Calculated properties

When tetragonal Rh2Cd3AuZn6 (No. 107) is calculated with GGA-PBEsol, the volume is 15.5 Å³ per atom.
When orthorhombic Ti3InN (No. 65) is calculated with MACE-MPA-0 (machine-learned potential), the volume is 15.6 Å³ per atom.
We ran r²SCAN+D3(BJ)-ATM on trigonal Li6OTe2 (No. 164) and found that its volume is 16.1 Å³ per atom.
We ran r²SCAN+D3(BJ) on monoclinic W3MoS4O4 (No. 6) (uniaxial strain ε = -3% along [100]) and found that its volume is 14.4 Å³ per atom.
We ran HISS on rhombohedral Y2AgC (No. 166) and found that its volume is 21.3 Å³ per atom.
We ran LDA on rhombohedral gallium(II) sulfide (No. 166) (uniaxial strain ε = -1% along [11-20]) and found that its volume is 20.4 Å³ per atom. Experimentally, unstrained GaS (P63/mmc) has a volume of 21.57 Å³/atom (diffraction).
We ran r²SCAN on wurtzite cadmium oxide (optimized starting from the Cmc2_1 phase) and found that its volume is 16.5 Å³ per atom. Experimentally, CdO (Fm-3m) has a volume of 12.95 Å³/atom (diffraction).
We ran r²SCAN on Mg2Zn3SSe4 (R3m) and found that its volume is 23.4 Å³ per atom.